Simulation summary

We ran GGA-PBE on inverse spinel CoFe2O4 (Imma) and found that its bulk modulus is 171 GPa. As measured, CoFe2O4 (inverse spinel, Fd-3m) has a bulk modulus of 179.4 GPa (298 K, reciprocal of measured compressibility). When Pb (Fm-3m) is calculated with BLYP, the bulk modulus is 32 GPa. As measured, it has a bulk modulus of 42 GPa (adiabatic). We ran optB86b-vdW on hexagonal La2O3 (P-3m1) and found that its bulk modulus is 121 GPa. In experiments on it, the bulk modulus is 102 GPa (powder, high-pressure X-ray diffraction). When titanite-type CaSi2O5 (C2/c) is calculated with optB86b-vdW, the bulk modulus is 169 GPa. When it is measured, the bulk modulus is 178.2 GPa (titanite structure, A2/a, isothermal, high-pressure phase, K' fixed at 4, high-pressure X-ray diffraction).